{"formula": "NaCuSe2", "sg": "Pnnm", "xc": "DFT-r2SCAN", "density ρ [g/cm³]": 4.51, "E_compound − E_competing phases [meV atom⁻¹]": 13, "atomization energy per atom [eV/atom]": 3.11}
{"formula": "Zr3Ti2Si3", "sg": "P63/mcm", "case": "(11-22) surface", "xc": "DFT-PBEsol", "surface energy [J/m2]": 2.23}
{"formula": "CuMg2GaSe4", "sg": "Pmn21", "case": "neutral Ga vacancy, Ga-rich", "xc": "r2SCAN+rVV10", "energy of formation [eV]": 3.98}
{"formula": "rhombohedral LaAlO3", "case": "(11-20) facet", "xc": "DFT-r2SCAN", "r2SCAN E_ads(H2, molecular) [eV]": -0.10}
{"formula": "Ca8Mo15O28(AsO4)", "sg": "C2, No. 5", "xc": "r2SCAN+U", "remark": "the magnetic order is undecided", "net magnetic moment μ [Bohr magnetons per atom]": 0.05}
{"formula": "ordered Mg0.25Zn0.75Te", "sg": "P-43m, No. 215", "lab value": "Mg0.25Zn0.75Te (alloy, F-43m): band gap = 2.4 eV (UV-vis-NIR transmittance)", "xc": "DFT-HSE06", "calculated E_gap [eV]": 2.37}
{"formula": "Pd15MoSe32", "sg": "P-1", "xc": "DFT-r2SCAN", "remark": "the magnetic order is undecided", "net magnetic moment μ [Bohr magnetons per atom]": 0.06}
{"formula": "SrBe3O4", "sg": "P-62c, No. 190", "case": "(0001) facet", "xc": "DFT-r2SCAN", "surface energy [J/m2]": 0.96}
{"formula": "Hf3Se", "sg": "Cmcm, No. 63", "xc": "r2SCAN+rVV10", "enthalpy of formation [eV/atom]": -0.67}
{"formula": "Y2Hf2N3", "sg": "R-3m", "xc": "DFT-r2SCAN", "E_compound − E_competing phases [meV atom⁻¹]": 40, "atomization energy per atom [eV/atom]": 6.72, "N(E_F) [per eV per atom]": 0.32}
{"formula": "cementite (Fe3C)", "sg": "Pnma, No. 62", "lab value": "saturation moment per atom = 1.2 μB (cementite, 291 K, average per Fe atom at 18 C)", "xc": "DFT-r2SCAN", "net magnetic moment μ [Bohr magnetons per atom]": 1.75}
{"formula": "TeSeO4", "sg": "Ima2, No. 46", "case": "(110) facet", "xc": "DFT-r2SCAN", "E_vac − E_VBM [eV]": 7.25}
{"formula": "NbCuSi2", "sg": "P4/nmm, No. 129", "xc": "DFT-r2SCAN", "V/N [A^3/atom]": 13.9}
{"formula": "Sm4PdCu3", "sg": "Pmm2, No. 25", "xc": "DFT-r2SCAN", "V/N [A^3/atom]": 22.9}
{"formula": "ordered Sc0.25In0.75N", "sg": "Cm, No. 8", "xc": "DFT-r2SCAN", "hydrogenic donor ionization energy E_D [meV]": 14.2, "effective Bohr radius of a hydrogenic donor [angstrom]": 41.3, "total (electronic + ionic) dielectric constant ε_0 for screening of a point charge": 12.2}
{"formula": "cation-ordered orthorhombic ZnTiN2", "xc": "DFT-HSE06", "calculated E_gap [eV]": 3.54}